Calculated properties

We ran DFT-HSE06 on KLiCdO2 (C2/m) and found that its enthalpy of formation is -1.35 eV/atom.

When Cs4Ag2PAs (Amm2) (-0.8% biaxial strain in the (100) plane) is calculated with DFT (LDA), the computed E_gap is 0.90 eV.

When CH4N2O (#129) is calculated with DFT (LDA), the C11 is 56.62 GPa, the C12 is 15.90 GPa, the C13 is 24.84 GPa, the C33 is 76.08 GPa and the C44 is -0.27 GPa.

In the lab, SO3 (Pna21) at ambient pressure shows a volume of 14.49 Å³/atom (diffraction). We ran rev-vdW-DF2 on SO3 (#114) (pressure: 2 GPa) and found that its mean atomic volume is 12.3 Å3/atom.

When CaIrIn2 (Cmcm) is calculated with vdW-DF, the density of states within about 0.2 eV of the Fermi energy is 0.472 states/eV per atom.

When MoCo4Al5 (#123) (biaxial ε_∥ = -2%, (100) plane) is calculated with WC, the computed E_gap is 0.00 eV.

When BaSrH2Br4 (#1) (58% unlike-species pairs, P1 ordering) is calculated with DFT-HSE06, the mean atomic volume is 29.0 Å3/atom.

In the lab, BaSi2 (Pnma) shows a smallest direct gap of 1.39 eV (film, 500 nm, 295 K, direct absorption edge from photocurrent spectrum). When orthorhombic BaSi2 (pressure: 6 GPa) is calculated with rMS-RPBEl, the computed minimum direct band gap is 0.851 eV.

When LiCuSe (#194) is calculated with DFT-HSE06, the computed minimum direct band gap is 1.681 eV.

When Pd6Cu2Zn (#69) is calculated with r²SCAN+rVV10, the density of states within about 0.2 eV of the Fermi energy is 0.710 states/eV per atom.

When Cs3InF4 (#160) is calculated with SevenNet-l3i5 (machine-learned potential), the bulk modulus is 13 GPa.

We ran WC on Bi2InGaC2O2 (#156) and found that its hole effective mass (harmonic mean over directions) is 0.289 m_e.

Measurements on unstrained PbO2 (β, P42/mnm) find an optical gap of 1.7 eV. When PbO2 (#62) ([010] axis strained by +3%, remaining dimensions unchanged) is calculated with DFT-r2SCAN, the computed E_gap is 0.00 eV.

We ran SCAN+rVV10 on Ga6NP5 (#156) (biaxial ε_∥ = -1%, (0001) plane) and found that its mean atomic volume is 18.3 Å3/atom.

We ran DFT-HSE06 on PdSi (#194) (pressure: 3 GPa) (remark: doubtful: it includes the strain energy of another functional's geometry) and found that its ΔH relative to Pnma is 193.2 meV atom⁻¹.

We ran GFN1-xTB (tight binding) on SnPt4S7Se3 (#156) (remark: doubtful: it relaxed to a cell whose proportions differ from the given one's by over 8%) and found that its mean atomic volume is 17.1 Å3/atom.